[PET-MAD-S 1.6 (machine-learned potential)] Br1 F1 Tl2 in P4/mmm: cell volume per atom = 31 Å3/atom
[GGA-PBEsol] Cl6 Cs2 In1 Li1 in Fm-3m: cell volume per atom = 27 Å3/atom [experiment: Cl6 Cs2 In1 Li1 (R-3m): volume = 28.02 Å³/atom (diffraction)]
[PET-OMat-S (machine-learned potential)] C1 Ge1 Si2 in Pm, +0.8% uniaxial strain along [001]: cell volume per atom = 16 Å3/atom
[GGA-PBE] O6 Pb2 Sn1 Zr1 in P4/mmm: cell volume per atom = 14 Å3/atom
[PET-MAD-S 1.6 (machine-learned potential)] Ge2 O8 Si1 W1 in Immm, +2.4% biaxial strain in the (001) plane: cell volume per atom = 10 Å3/atom
[GGA-PBEsol] B32 LiGa (remark: doubtful): cell volume per atom = 15 Å3/atom [experiment: volume = 14.54 Å³/atom (diffraction)]
[SevenNet-l3i5 (machine-learned potential)] Al3 Ga1 O6 in R-3: cell volume per atom = 10 Å3/atom
[GGA-PBE] Sn2PbSi in P3m1: cell volume per atom = 33 Å3/atom